## In3GaSe2S2 in P3m1, No. 156
DFT-LDA results
harmonic mean of the directional hole effective masses: 0.169 m_0

## Hf2ZrTiO8 in Pmm2, No. 25
DFT (PBE) results
remark: doubtful
harmonic mean of the directional hole effective masses: 1.222 m_0

## Pb2HfTiO6 in R3m, No. 160
PBE+U results
harmonic mean of the directional hole effective masses: 0.582 m_0
total energy with respect to the Amm2 structure: -4.66 meV atom⁻¹

## Mo2SSe2Te in P2_1/m, No. 11, biaxial ε∥ = -1.2%, (001) plane
vdW-DF-cx results
harmonic mean of the directional hole effective masses: 1.306 m_0

## InGaAl2Se6 in Cm, +2.4% biaxial strain in the (001) plane, other dimensions held
DFT (PBE) results
remark: doubtful
harmonic mean of the directional hole effective masses: 0.770 m_0

## HfZr2GeO8 in Amm2, No. 38
LAK results
remark: doubtful
harmonic mean of the directional hole effective masses: 1.759 m_0

## InGa2N3 in I-4m2, No. 119
DFT (r2SCAN) results
harmonic mean of the directional hole effective masses: 0.262 m_0

## bixbyite Al2O3 in Ia-3
DFT (r2SCAN) results
remark: doubtful
harmonic mean of the directional hole effective masses: 4.058 m_0

## alpha-CsPbBr3, +1.2% axial strain in the [110] direction
DFT (PBE) results
harmonic mean of the directional hole effective masses: 0.183 m_0
energy difference ΔE with respect to the unstrained lattice: 0.281 meV atom⁻¹
uniaxial stress σ (positive in tension): 0.175 GPa
experiment: unstrained CsPbBr3 (Pnma): hole mass = 0.26 m_e (angle-resolved photoelectron spectroscopy)

## BeHgZn2S4 in P3m1
DFT (PBE) results
harmonic mean of the directional hole effective masses: 0.575 m_0
isotropic shear modulus μ (Hill approximation): 29.01 GPa
VRH Young's modulus: 75.90 GPa
single-crystal elastic constant C11: 97.02 GPa
single-crystal elastic constant C12: 46.67 GPa

## Sr2HfTiO6 in I4/m, No. 87
DFT (PBEsol) results
remark: doubtful
harmonic mean of the directional hole effective masses: 1.783 m_0

## CaF2 in Fm-3m, -1% biaxial strain in the (001) plane
PW91 results
harmonic mean of the directional hole effective masses: 2.105 m_0

## wurtzite ZnO in P6_3mc, No. 186
DFT (PBE) results
harmonic mean of the directional hole effective masses: 0.443 m_0
experiment: hole mass = 0.59 m_e (wurtzite)

## LuGa2AlS6 in R3, No. 146
DFT-LDA results
harmonic mean of the directional hole effective masses: 0.907 m_0

## SrTiO3 in P4mm, +1.6% biaxial strain in the (001) plane
DFT (PBEsol) results
remark: doubtful
harmonic mean of the directional hole effective masses: 1.148 m_0

## GeSb2Se2Te2, 2D sheet, biaxially strained in plane by -1.5%
RPBE results
harmonic mean of the directional hole effective masses: 0.351 m_0

## ordered Mo0.75W0.25S2 in Pmm2, No. 25
GFN1-xTB (tight binding) results
remark: doubtful: it relaxed to a cell whose proportions differ from the given one's by over 8%
harmonic mean of the directional hole effective masses: 0.942 m_0
isotropic shear modulus μ (Hill approximation): 27.93 GPa
VRH Young's modulus: 71.80 GPa
polycrystalline Poisson's ratio ν (Hill average): 0.285

## Mg2Sb2O5 in P-3m1, No. 164
rev-vdW-DF2 results
harmonic mean of the directional hole effective masses: 1.515 m_0

## ordered In1.5Ga0.5O3 in R3, No. 146
DFT (PBE) results
remark: doubtful
harmonic mean of the directional hole effective masses: 1.732 m_0

## CsTlCl3 in Fm-3m, +2% uniaxial strain along [110], other dimensions held
DFT-LDA results
harmonic mean of the directional hole effective masses: 0.569 m_0
energy difference ΔE with respect to the unstrained lattice: 1.417 meV atom⁻¹
uniaxial stress σ (positive in tension): 0.690 GPa

## CsReSe4 in I4_1/amd, No. 141
DFT (PBE) results
harmonic mean of the directional hole effective masses: 0.725 m_0

## orthorhombic tridymite (SiO2) in C222_1, No. 20, +1% axial strain in the [010] direction
DFT-LDA results
remark: doubtful
harmonic mean of the directional hole effective masses: 2.286 m_0

## CaZn2P2 in P-3m1, No. 164
DFT (PBEsol) results
harmonic mean of the directional hole effective masses: 0.217 m_0

## ZrBr4 in P2/c, No. 13, at the lattice parameters of ZrCl4
DFT-LDA results
harmonic mean of the directional hole effective masses: 0.645 m_0